Simulation summary

According to r²SCAN, Rh2CuAuZn2Ge (space group No. 44) has a magnetic moment of 0.00 μB per atom.
At the r²SCAN level, the YZrNi2 (010) surface (space group No. 31) (spin polarization neglected) shows a work function Φ of 2.38 eV.
At the r²SCAN level, Ta12Nb3Hg3N7 (space group No. 12) shows a theoretical density of 14.38 g cm⁻³, a formation energy ΔEcp relative to the most competing phases of 47 meV per atom, an E_coh of 6.81 eV/atom and a N(EF) of 0.31 per eV per atom.
According to HSE06, orthorhombic calcium metatantalate has a cell volume per atom of 12.4 Å³/atom. When it is measured, the volume is 12.41 Å³/atom (diffraction).
At the r²SCAN level, Ni26Pt4Au2GaGe30B (space group No. 6) shows a formation energy ΔEcp relative to the most competing phases of 38 meV per atom and a N(EF) of 0.28 per eV per atom.
At the r²SCAN level, Ta10Ni2Rh3 (space group No. 58) shows an E_f of -0.30 eV/atom.
At the r²SCAN level, NiAs-type PtSb (slab: large) shows an E_ads(H) from r2SCAN of -0.06 eV.
According to r²SCAN, Ba3RuO5 (space group No. 123) has a theoretical density of 6.57 g cm⁻³, a formation energy ΔEcp relative to the most competing phases of 0 meV per atom, an E_coh of 5.36 eV/atom and a N(EF) of 0.18 per eV per atom.
At the r2SCAN+rVV10 level, ordered Zr0.25Ti0.75N (space group No. 221) shows a magnetic moment of 0.00 μB per atom.
According to r2SCAN+rVV10, Cu2SnSeS2 (space group Cmc21) has a magnetic moment of 0.00 μB per atom.
According to r²SCAN, lead(II) oxide (PbO) (space group No. 130) has a cell volume per atom of 25.3 Å³/atom. Experiment gives PbO (P4/nmm) a volume of 19.64 Å³/atom (2 K, diffraction).
According to r²SCAN, Zr2BeGe3Se (space group No. 129) has a computed band gap Eg of 0.00 eV.
At the r²SCAN level, Ba3Nb2VO9 (space group P63mc) shows a largest site-resolved magnetic moment of 1.76 μB, a magnetisation μ0M of 0.00 T and a magnetic energy difference ΔE = E_other − EFM (lowest-energy other order) of -58 meV per magnetic atom.
According to r²SCAN, the Na3NiAg2Sn3 (30-31) surface (space group No. 189) (spin polarization neglected) has a γ_surf of 0.59 J m⁻².
At the r²SCAN level, the AuHf2(PO4)3 (11-1) surface (space group No. 5) shows a γ_surf of 0.75 J m⁻².
At the r²SCAN level, ZrCu4Ag (space group F-43m) shows a B0 of 152 GPa.